1. PtV2S6 [C2/m], -2% uniaxial strain parallel to [010]: r2SCAN+D3(BJ) D(E) averaged from about 0.2 eV below to about 0.2 eV above EF 0.165 states/eV per atom, strain energy 3.564 meV per atom, tension-positive uniaxial stress -3.338 GPa
2. TaRh2 [Cmmm]: SevenNet-0 (machine-learned potential) enthalpy of formation -0.55 eV per atom
3. ZrPdGe [P-6m2]: PET-OMAD-S (machine-learned potential) VRH shear modulus G 63.08 GPa, Hill-averaged Young's modulus 165.2 GPa, energy difference ΔE with respect to the Pnma phase 131.4 meV per atom, Poisson's ratio (Hill) 0.310, polycrystalline longitudinal sound velocity 5.090 km s⁻¹, transverse elastic wave velocity in the polycrystal 2.672 km s⁻¹
4. RbScS2 [P63/mmc]: HSE06+BSE binding energy of the first direct exciton 0.595 eV, first bright exciton energy EX 3.042 eV, refractive index at 589 nm including excitonic effects 2.617
5. VWTi2C4 [R-3m]: MACE-MPA-0 (machine-learned potential) enthalpy of formation -0.59 eV per atom
6. RbHgCO3F [P-6m2]: DFT (r2SCAN) D_calc 5.629 g cm⁻³, average nearest-neighbor distance ⟨dNN⟩ 1.818 Å, length of lattice vector a 5.155 Å, lattice parameter c 4.679 Å, Hg-site bond length averaged over the 8 nearest neighbours 2.524 Å
7. Fe6BP2 [P-62m], ferromagnetic order: DFT (r2SCAN) D(E) averaged from about 0.2 eV below to about 0.2 eV above EF 0.553 states/eV per atom, spin polarization around the Fermi energy -49.87 %, largest local magnetic moment (spin contribution) 2.398 μ_B
8. VCu7 [Fm-3m]: HISS (remark: without LO-TO splitting) maximum zone-center phonon frequency (no LO-TO splitting) 273 1/cm
9. MnFe2Ni8 [C2/m], +3.6% uniaxial strain parallel to [100]: PET-OMat-S (machine-learned potential) strain energy 8.037 meV per atom, tension-positive uniaxial stress 6.116 GPa
10. Na3Ba3As2Bi [P-62m]: MACE-MPA-0+D3(BJ) (machine-learned potential) softest optical mode frequency at q = 0 (negative if unstable) 60.78 1/cm
11. MnCrF5 [C2/c]: DFT (r2SCAN) (remark: doubtful) harmonic mean of the directional hole effective masses 1.893 m₀
12. ZnSe [R3m]: DFT-PBEsol mean atomic volume 22.4 A^3/atom [expt.: ZnSe (F-43m): volume = 22.76 Å³/atom (diffraction)]
13. VSn2Se6 [C2/m], under uniaxial strain of +3% in the [010] direction, other dimensions fixed: MS-PBEl D(E) averaged from about 0.2 eV below to about 0.2 eV above EF 0.247 states/eV per atom, spin polarization around the Fermi energy 66.37 %, largest local magnetic moment (spin contribution) 1.395 μ_B
14. Te2Se [P63mc], initial symmetry P63mc: DFT (r2SCAN) (remark: doubtful: it includes the strain energy of another functional's geometry) enthalpy of formation 0.05 eV per atom
15. AuH4WNTe4 [I-4]: rev-vdW-DF2 (remark: doubtful: two programs disagree under rev-vdW-DF2) CBM effective mass 1.06 m₀
16. AuInS2 [P42/m], -0.5% biaxial strain parallel to (001): DFT (r2SCAN) (remark: doubtful: it relaxed to a cell whose proportions differ from the given one's by over 8%) harmonic mean of the directional hole effective masses 1.110 m₀, strain energy 0.148 meV per atom, average in-plane normal stress (+ tensile, − compressive) -0.091 GPa
17. Hf10Ga6N [P-31m], +2.25% shear strain between [11-20] and [1-100]: DFT (r2SCAN) average nearest-neighbor distance ⟨dNN⟩ 2.565 Å, minimum distance from Ga to its nearest neighbors 2.717 Å, longest Ga bond length in the first coordination shell 3.483 Å
18. Al2GeO2 [I4/mmm]: MACE-MPA-0 (machine-learned potential) softest optical mode frequency at q = 0 (negative if unstable) -98.39 1/cm
19. Pt2NiZn [Pmmm], no spin: DFT (r2SCAN) mean atomic volume 13.6 A^3/atom
20. Li3CoC4 [Immm]: PBEsol+DMFT largest local d moment surviving at long times in the paramagnet 0.339 μ_B, largest unscreened (instantaneous) d-shell local moment 1.362 μ_B, quasiparticle mass enhancement 1/Z 1.688
21. Mn2FePb [P4/mmm]: DFT (LDA) M_orb for the most magnetic atomic species 0.021 μ_B
22. MoW3Rh8 [Cm], Cm order: BEEF-vdW calculated bandgap energy 0.00 eV
23. LaPd4Zn [F-43m]: GAM enthalpy of formation -0.53 eV per atom
24. In3BN4 [R-3m], at 6 gigapascals: DFT-PBEsol mean atomic volume 10.5 A^3/atom